{"compound": "Nb3O4N2Br", "space_group": "Pmm2, orthorhombic", "method": "hybrid DFT (HSE06)", "calculated E_gap [eV]": 1.75}
{"compound": "GeSb2O6", "space_group": "P312", "method": "DFT (r2SCAN)", "highest hole effective mass in any crystal direction [mₑ]": 0.66, "VB1–VB2 splitting at the VBM [eV]": 2.24, "minimum interband spacing to the next-higher band over near-edge electron states [eV]": 1.58, "minimum energy spacing between the highest and second-highest valence bands near the band edge [eV]": 2.05}
{"compound": "chalcopyrite SnMgP2", "method": "r²SCAN with independent particles and r²SCAN's gap, at long wavelengths", "static birefringence Δn (IPA)": 0.039, "n(0) (IPA)": 2.94}
{"compound": "AlMgSiN3", "space_group": "Cc, monoclinic", "method": "hybrid DFT (HSE06)", "calculated E_gap [eV]": 5.50}
{"compound": "Hf2TiSb", "space_group": "I-42m", "method": "DFT (r2SCAN)", "net transport spin polarization along the majority-spin direction [%]": 0.0, "smallest principal plasma frequency [eV]": 1.40, "maximum plasma frequency over all directions [eV]": 1.63, "ρλ product [10⁻¹⁶ Ω m²]": 38.6, "product of bulk resistivity and mean free path along the most favourable axis [10⁻¹⁶ Ω m²]": 32.7, "resistivity scaling figure of merit ρ0 × λ (worst axis) [10⁻¹⁶ Ω m²]": 42.4}
{"compound": "half-Heusler LiZnAs", "space_group": "F-43m", "method": "GW (G0W0@r²SCAN)", "calculated E_gap [eV]": 1.72, "experiment": "band gap = 1.51 eV (300 K, optical absorption edge)"}
{"compound": "SnCd3Te", "space_group": "R3m, rhombohedral", "method": "r²SCAN+rVV10", "calculated E_gap [eV]": 0.00}
{"compound": "TlGe2SbSe6", "space_group": "P1, triclinic", "method": "r²SCAN+rVV10", "E_form [eV atom⁻¹]": -0.30}
{"compound": "LaPd", "space_group": "Cmcm", "method": "anisotropic Eliashberg theory in PBEsol", "superconducting critical temperature Tc (anisotropic Migdal–Eliashberg) [K]": 0.2}
{"compound": "In2CdPt3", "space_group": "P6/mmm, hexagonal", "method": "DFT (r2SCAN)", "magnetic moment [μ_B/atom]": 0.00}
{"compound": "VLiK2F6", "space_group": "Fm-3m, cubic", "method": "PET-OMat, Reuss's bound at 300 K (on a structure that the potential relaxed and DFT didn't)", "Reuss-averaged bulk modulus BR at 300 K (ML potential) [GPa]": 35}
{"compound": "cubic SnBaO3", "space_group": "Pm-3m, cubic", "method": "G0W0@r²SCAN", "offset of the lowest direct bandgap above the fundamental bandgap in one-shot GW before excitonic corrections [eV]": 0.46}
{"compound": "Nb2BiAcO8", "space_group": "C2, monoclinic", "method": "r²SCAN, of the electrons alone, at long wavelengths", "index of refraction": 2.268, "Δn": 0.144}
{"compound": "P2O5", "space_group": "Fdd2", "method": "DFT (r2SCAN)", "maximum electromechanical coupling coefficient k_t² [%]": 9.5, "d33,max [pC/N]": 17.2, "e33,max [C/m2]": 0.40, "maximum effective transverse piezoelectric coefficient e31,f [C/m2]": 0.36, "maximum piezoelectric voltage constant g33 [mV m/N]": 380.6, "piezoelectric d coefficient for hydrostatic loading [pC/N]": 9.7}
{"compound": "LaBN2", "space_group": "R-3m", "method": "DFT (r2SCAN)", "volume [Å³/atom]": 16.8, "experiment": "LaBN2 (P-1): volume = 12.64 Å³/atom (diffraction)"}
{"compound": "SbF3", "space_group": "R3m, rhombohedral", "method": "r²SCAN+rVV10", "frequency of the highest optical mode at q = 0 neglecting LO–TO splitting [cm^-1]": 502, "Raman shift of the strongest line from 120 to 400 cm⁻¹ [cm^-1]": 144, "scattering efficiency S of the strongest band at Raman shifts from 120 to 400 cm⁻¹ [10⁻⁹ per cm and steradian]": 111.1, "combined scattering efficiency of all Raman peaks from 120 to 400 cm⁻¹ (longitudinal optical phonons omitted) [10⁻⁹ per cm and steradian]": 133.6, "Raman area ratio A_peak/A_total (strongest peak within 120–400 cm⁻¹ over full spectrum) [%]": 30}